DFT results

1. ScCu<sub>4</sub>Cd (space group F-43m, no. 216): TM density of states within about 0.2 eV of the Fermi energy 0.503 states/eV per atom
2. Rb2LuScS4 (space group P2/m): r2SCAN (remark: doubtful) electron effective mass m* 0.66 m_0
3. Ti2TaW2N5 (space group P3m1): PBEsol frequency of the lowest Γ-point optical mode (negative values denote imaginary frequencies) 78.63 cm-1, 300 K lattice-scattering resistivity in the basal plane 37.24 μΩ·cm, phonon resistivity ρ<sub>ph</sub> parallel to c at T = 300 K 173.1 μΩ·cm, electron-phonon coupling strength λ 0.384, electron mean free path at 300 K 4.461 nm
4. ordered Hf<sub>0.5</sub>Zr<sub>1.5</sub>Pd (space group P4mm, no. 99): r2SCAN frequency of the lowest Γ-point optical mode (negative values denote imaginary frequencies) 67.43 cm-1
5. ZrTaNb2 (space group Fm-3m): PBEsol+DMFT largest persistent d-electron local moment in the paramagnet 0.193 μB, maximum short-time (τ = 0) d-shell moment 1.768 μB, quasiparticle mass renormalization 1.082
6. strontium telluride (SrTe) (space group P6<sub>3</sub>/mmc, no. 194), at 1.5 GPa: DD-r2SCANH calculated VBM–CBM gap 3.12 eV; vs experiment: SrTe (Fm-3m) at ambient pressure: smallest direct gap = 3.6 eV (optical spectroscopy)
7. HfK₂O₆Ru (space group Fm-3m, No. 225): MACE-MPA-0 (machine-learned potential) longitudinal sound speed in the polycrystalline material 6.743 km/s, transverse sound velocity v<sub>t</sub> of the polycrystalline aggregate 3.798 km/s, Debye temperature from elastic wave velocities 533.5 K
8. MgHg<sub>2</sub>WN<sub>4</sub> (space group I-42m, no. 121): r2SCAN electron effective mass m* 0.37 m_0
9. ordered Mg<sub>0.25</sub>Cd<sub>0.75</sub>Se (space group Pmm2, no. 25): LDA volume per atom 27.1 Å³ per atom
10. AlBAs2 (space group P-4m2), +0.75% biaxial strain in the (001) plane: RS-DDH calculated E<sub>g</sub>^dir 1.163 eV
11. Pt<sub>3</sub>RhCu<sub>2</sub>Al<sub>6</sub> (space group I4mm, no. 107), (001)-plane biaxial strain: -2%: r2SCAN (remark: without LO-TO splitting) maximum zone-center phonon frequency (no LO-TO splitting) 339 cm-1
12. Hf<sub>2</sub>TiSb (space group P4/mmm, no. 123): PBEsol volume per atom 19.9 Å³ per atom
13. ordered In<sub>0.8</sub>Al<sub>0.2</sub>N (space group R3m, no. 160), -4.5% uniaxial deformation along [1-100]: HSE06 volume per atom 14.2 Å³ per atom
14. Ca<sub>2</sub>N<sub>2</sub>S (space group C2/c, no. 15), under uniaxial strain of +1.6% in the [010] direction, other dimensions fixed: HSE06 (remark: doubtful) calculated VBM–CBM gap 0.23 eV
15. Hf<sub>4</sub>Fe (space group I4/m, no. 87), at 6 GPa: MACE-MPA-0 (machine-learned potential) frequency of the lowest Γ-point optical mode (negative values denote imaginary frequencies) 39.72 cm-1
16. ordered Mg<sub>2</sub>Ta<sub>0.5</sub>Nb<sub>0.5</sub>N<sub>3</sub> (space group Cm, no. 8), at 7.5 GPa: SCAN+rVV10 calculated VBM–CBM gap 2.05 eV
17. Pb3ZnSTe2Se (space group Pm), -2.4% uniaxial strain along [001]: HSE06 volume per atom 31.1 Å³ per atom
18. cubic perovskite CaNbO3 (space group Pm-3m): MACE-MPA-0 (machine-learned potential) (remark: without LO-TO splitting) maximum zone-center phonon frequency (no LO-TO splitting) 587 cm-1
19. ordered Mg<sub>0.75</sub>Cd<sub>0.25</sub>S (space group P-43m, no. 215), -1.5% uniaxial deformation along [001]: PBEsol volume per atom 23.0 Å³ per atom
20. SbP<sub>3</sub> (space group R3, no. 146): MACE-MPA-0 (machine-learned potential) volume per atom 22.7 Å³ per atom
21. TiNb<sub>3</sub>Si<sub>8</sub> (space group Cm, no. 8): MACE-MPA-0 (machine-learned potential) E<sub>f</sub> -0.49 eV/atom
22. TiP<sub>2</sub>O<sub>6</sub>F<sub>2</sub> (space group P-3m1, no. 164): TASK (remark: doubtful) hole conductivity effective mass (directional harmonic mean) 1.973 m_0
23. Ca<sub>4</sub>PI<sub>5</sub> (space group C2/m, no. 12): DD-RSH-CAM calculated VBM–CBM gap 3.65 eV
24. In<sub>3</sub>BP<sub>4</sub> (space group Pmm2, no. 25), constrained to the Ga<sub>3</sub>BP<sub>4</sub> lattice: r2SCAN calculated E<sub>g</sub>^dir 0.318 eV